First-principles data

Calculations on Ni2MgP in #62 (uniaxial [001] strain of +0.5%) with r²SCAN yield a DOS within ~0.4 eV of EF of 0.361 states/eV per atom.

Calculations on Ti5V2C2N5 in R3m (-1.5% biaxial strain in the (0001) plane) with GGA-PBE yield a DOS within ~0.4 eV of EF of 0.444 states/eV per atom, a strain energy of 7.679 meV/atom and a direction-averaged in-plane stress σip (positive for tension) of -8.775 GPa.

Calculations on VAsCl in Amm2 (-1.5% biaxial strain in the (100) plane) with PBE+D3(BJ) yield a DOS within ~0.4 eV of EF of 0.652 states/eV per atom, a spin polarization ratio near the Fermi energy of 6.56 %, a strain energy of 2.984 meV/atom and a direction-averaged in-plane stress σip (positive for tension) of -1.893 GPa.

Calculations on Ge3Cd3STe5 in #47 with r²SCAN (remark: doubtful) yield a DOS within ~0.4 eV of EF of 0.106 states/eV per atom.

With GGA-PBE, we obtain for Al6Cu2Ru in #65 a DOS within ~0.4 eV of EF of 0.439 states/eV per atom.

With r²SCAN, we obtain for Sn6Mn6Mg in #191 (antiferromagnetic order between adjacent (0001) planes) a DOS within ~0.4 eV of EF of 0.709 states/eV per atom, a max. atomic spin moment ms of 3.410 Bohr magnetons and an energy relative to the FM-initialized state of 42.29 meV per Mn atom. In the lab, Sn6Mn6Mg (P6/mmm) shows an ordered moment of 2.32 μB (powder, for Mn, 2 K, neutron diffraction).

Calculations on InVTe4 in P-6m2 (no spin) with DFT-LDA (remark: doubtful) yield a DOS within ~0.4 eV of EF of 0.757 states/eV per atom.

Calculations on ordered NbSe0.25Te1.75 in #6 with optB88-vdW (remark: doubtful) yield a DOS within ~0.4 eV of EF of 0.746 states/eV per atom.